DFT-LDA predicts that a sheet of HfSSe (biaxial in-plane strain ε = +2%) has an electron affinity of 5.25 eV.
r2SCAN meta-GGA gives La2Au2GeIn [P3m1] (under uniaxial strain of +3% in the [1-100] direction) a density of states within about 0.2 eV of the Fermi level of 0.549 states/eV per atom, an energy relative to the unstrained cell of 4.309 meV/atom and a uniaxial stress, positive in tension of 1.753 GPa.
PBE+D3(BJ) gives Hf4ZrSe9Te [P3m1] a density of states within about 0.4 eV of the Fermi level of 0.136 states/eV per atom.
HSE06 hybrid DFT gives a sheet of La2O2Bi2Se3S a computed smallest direct gap of 1.115 eV.
optB88-vdW predicts that Sr3Fe2O5Br2 [I4/mmm] (+0.5% isotropic strain within the (001) plane) (remark: not the ground state) has a net magnetic moment of 0.65 μB per atom.
PET-OMAD-S (machine-learned potential) gives Zn2PbGeO6 [R3] an elastic constant C44 of 59.19 GPa.
rev-vdW-DF2 gives hexagonal GST-225 [P-3m1] (under uniaxial strain of +1% in the [11-20] direction) a lattice constant a of 4.281 Å, a lattice constant c of 17.07 Å, a density of 6.259 g/cm³, a mean distance to the nearest neighbour of 3.001 Å, a shortest distance from Te to its first shell of neighbours of 2.986 Å and a longest distance from Te to its first shell of neighbours of 3.197 Å. When unstrained Ge2Sb2Te5 (P-3m1) is measured, a = 4.25, c = 17.27 Å (selected-area electron diffraction). When unstrained Ge2Sb2Te5 (trigonal, P-3m1) is measured, the density is 6.35 g/cm³ (single crystal, X-ray density).
DFT-LDA gives AlTaNbMo3 [Cmm2] a computed band gap of 0.00 eV.
DFT (PBE) gives BaFe2Al9 [P6/mmm] (-0.5% isotropic strain within the (0001) plane) a volume of 18.1 Å³ per atom.
r2SCAN meta-GGA predicts that In3NP2 [Pm] has a lattice constant a of 6.854 Å, a lattice constant b of 3.959 Å, a lattice constant c of 9.676 Å, a density of 5.318 g/cm³, a mean distance to the nearest neighbour of 2.328 Å and a β of the conventional cell of 90.79 °.
PBE+D3(BJ) predicts that Hf5Se7Te3 [P3m1] (shear strain of +2.25% between the [11-20] and [0001] directions) has a mean distance to the nearest neighbour of 2.706 Å, a shortest distance from Hf to its first shell of neighbours of 2.650 Å and a longest distance from Hf to its first shell of neighbours of 2.881 Å.
r2SCAN+D4 gives a sheet of InGaSSe (+1.5% biaxial strain in its plane) (remark: doubtful) an electron affinity of 4.49 eV.
PW91 predicts that Ti2Ag [I4/mmm] (+3% uniaxial strain along [110]) has a density of states within about 0.2 eV of the Fermi level of 0.653 states/eV per atom and a mean Fermi velocity of 3.519 10⁵ m/s.
DFT (PBEsol) predicts that ThCN [C2/m] (+1% biaxial strain in the (100) plane) (remark: doubtful: the cell isn't fully relaxed) has a volume of 16.7 Å³ per atom.
DFT (PBE) predicts that ZrSiO4 [I41/amd] (+3% biaxial strain in the (100) plane) has a computed smallest direct gap of 4.616 eV.
DFT (PBE) gives InGaN2 [P3m1] (under uniaxial strain of -3% in the [1-100] direction) a lowest optical phonon at the zone centre (negative if imaginary) of 101.7 cm⁻¹.
MACE-MPA-0 (machine-learned potential) gives Bi4PO4Cl [C2/m] a volume of 20.2 Å³ per atom.
PET-OMat-S (machine-learned potential) gives zinc silicon nitride [P3m1] (+2.4% isotropic strain within the (0001) plane) a volume of 11.2 Å³ per atom.
DFT (PBE) predicts that Ga2ScN3 [P6_3mc] (under uniaxial strain of +1.6% in the [11-20] direction) has an energy relative to the unstrained cell of 2.089 meV/atom and a uniaxial stress, positive in tension of 3.243 GPa.
PBE+D3(BJ) predicts that ScSbSe2Te [R3m] has a hole mass (harmonic mean over directions) of 0.780 m_e, a shear modulus (Hill average) of 22.35 GPa, a Young's modulus (Hill average) of 55.96 GPa, an elastic constant C11 of 82.71 GPa and an elastic constant C12 of 26.92 GPa.
r2SCAN meta-GGA predicts that Sc3InAlN5 [Cm] (+3.6% isotropic strain within the (100) plane) has a longest distance from N to its first shell of neighbours of 2.494 Å and a strain normal to the (100) plane of -1.736 %.
DFT (PBEsol) gives Al2PAs [R3m] (-1.2% isotropic strain within the (0001) plane) a volume of 21.3 Å³ per atom.
PET-MAD-S 1.6 (machine-learned potential) gives Sr2PtTeO6 [I4/m] (at 2 GPa) a volume of 13.3 Å³ per atom.
MACE-MPA-0 (machine-learned potential) predicts that Hf2ZrNbO8 [P2] has a bulk modulus of 146 GPa.
DFT-LDA gives Ru3NiSi4 [Pm] a computed band gap of 0.00 eV.
SevenNet-l3i5 (machine-learned potential) gives Cd2HgF6 [Immm] (+2% isotropic strain within the (100) plane) an energy relative to the unstrained cell of 3.395 meV/atom and a mean in-plane stress, positive in tension of 1.879 GPa.
PBE+rVV10L predicts that MoVS2Se2 [P-6m2] (+0.75% isotropic strain within the (0001) plane) has a net magnetic moment of 0.11 μB per atom.
r2SCAN meta-GGA predicts that PbSiH8 [Amm2] (remark: doubtful: it includes the strain energy of another functional's geometry) has a formation energy of 0.34 eV per atom.
DFT (PBE) predicts that AuPd9In2 [Cmmm] (at 6 GPa) (remark: doubtful) has a density of states within about 0.4 eV of the Fermi level of 0.772 states/eV per atom.
HSE06@PBE gives chlorargyrite (silver(I) chloride) (-1.5% isotropic strain within the (110) plane) a computed band gap of 2.29 eV. Measurements on unstrained AgCl (rock salt, Fm-3m) find a band gap of 3.25 eV (indirect).
rev-vdW-DF2 gives orthorhombic silicon diselenide [Ibam] (remark: without LO-TO splitting) a highest zone-center phonon frequency of 482 cm⁻¹. Experiment gives it a highest zone-centre phonon of 515 cm⁻¹ (bulk chain structure of edge-sharing tetrahedra, Raman).
DFT-LDA predicts that Nb4CoP [P4/mcc] has a density of states within about 0.4 eV of the Fermi level of 0.923 states/eV per atom.